tetragonal Sr$_2$VPtO$_6$ [P4/mmm, #123] / LAK / computed band gap: 0.0 eV
trigonal In$_2$Ga$_3$BSb$_6$ [P3m1, #156] / LDA / computed band gap: 0.0 eV
tetragonal Pt$_6$ZnSn [P4/mmm, #123], ε_[001] = +2.4%, uniaxial / PBEsol / computed band gap: 0.0 eV
NaMgBO3 [C2/c], +1% uniaxial strain along [100] / HSE06@PBE / computed band gap: 5.3 eV
dhcp Co [P6$_3$/mmc, #194] / LDA / computed band gap: 0.0 eV [measured: Co (phase not stated): band gap = 0 eV (a metal, no gap)]
monoclinic Pb$_2$ZrSnSe$_6$ [Cm, #8] / r2SCANh / computed band gap: 1.4 eV
orthorhombic InSc$_2$N$_3$ [Immm, #71], in the unit cell of BiSc$_2$N$_3$ / PBE / computed band gap: 0.9 eV
monoclinic Ge$_2$STe [Cm, #8] / HSE06@PBE / computed band gap: 0.6 eV
rhombohedral Li$_7$BiO$_6$ [R3, #146] / HSEsol / computed band gap: 3.4 eV
trigonal Hf$_5$Se$_7$Te$_3$ [P3m1, #156], shear strain of +2.25% between the [11$\bar{2}$0] and [0001] directions / PBE+D3(BJ) / computed band gap: 0.0 eV
orthorhombic WMo$_3$Se$_8$ [Pmm2, #25], under biaxial strain of -1.5% in the (010) plane / GLLB-SC / computed band gap: 1.5 eV
cubic perovskite KMgF$_3$ / GW (G0W0 from PBE) / computed band gap: 11.1 eV
trigonal MgZnSSe [P3m1, #156], under biaxial strain of +1.5% in the (0001) plane / TASK / computed band gap: 3.2 eV
orthorhombic Mg$_5$ZnO$_6$ [Cmmm, #65], at a pressure of 2.5 GPa / HSE06@PBE / computed band gap: 4.9 eV
ZnGeO2 [Cm] / r²SCAN / computed band gap: 2.4 eV
Zr$_2$Se$_3$S, 2D slab, under an in-plane biaxial strain of +1.5% / LDA / computed band gap: 0.5 eV
ZnTe, under biaxial strain of +3.6% in the (001) plane / PBEsol+D3 / computed band gap: 0.7 eV [measured: unstrained ZnTe (F-43m): band gap = 2.26 eV]
orthorhombic SnGeSe$_2$ [Pmc2$_1$, #26], ε_[100] = -4.5%, uniaxial / LDA (remark: doubtful: the gap is so narrow that the bands may be crossed or inverted) / computed band gap: 0.1 eV
triclinic MgAg$_2$SiS$_4$ [P1, #1] / HSE06 / computed band gap: 2.5 eV
monoclinic Si$_6$Ge$_5$Sn [Cm, #8] / GFN1-xTB (tight binding) / computed band gap: 0.1 eV
orthorhombic Ge$_3$Si$_3$N$_8$ [Imm2, #44], under biaxial strain of +1% in the (001) plane / PBE / computed band gap: 2.1 eV
SrHfRu2Ge2 [Pmn21], -1% uniaxial strain along [010] / PBE / computed band gap: 0.0 eV
In10P8SbAs [Pm] / r²SCAN / computed band gap: 0.0 eV
tetragonal MgSn$_5$O$_6$ [P4mm, #99], +3% (001) biaxial strain, out-of-plane dimension fixed / HSE06@PBE / computed band gap: 1.7 eV
orthorhombic Ti$_2$TaHfSi$_4$ [Pmmm, #47], under biaxial strain of +1% in the (001) plane / PBE / computed band gap: 0.0 eV
rhombohedral HgZnS$_2$ [R3m, #160], under biaxial strain of -0.8% in the (11$\bar{2}$0) plane / PBEsol / computed band gap: 0.4 eV
monoclinic Mg$_4$ZrSnO$_8$ [P2/m, #10] / HSE06 / computed band gap: 5.2 eV
trigonal In$_2$PSb [P3m1, #156] / HSE06+D3(BJ) / computed band gap: 0.0 eV
wurtzite CdS / PBE0@PBE / computed band gap: 2.7 eV [measured: band gap = 2.42 eV (hexagonal)]
orthorhombic SrPbHfTiO$_6$ [Pmmm, #47] / PBEsol / computed band gap: 2.2 eV
rhombohedral TlGaNP [R3m, #160], at a pressure of 3 GPa / PBEsol / computed band gap: 0.0 eV
orthorhombic ZnGeN$_2$, under biaxial strain of +3% in the (001) plane / HSE06@PBE / computed band gap: 2.8 eV [measured: unstrained ZnGeN2 (orthorhombic, Pna21): band gap = 3.3 eV]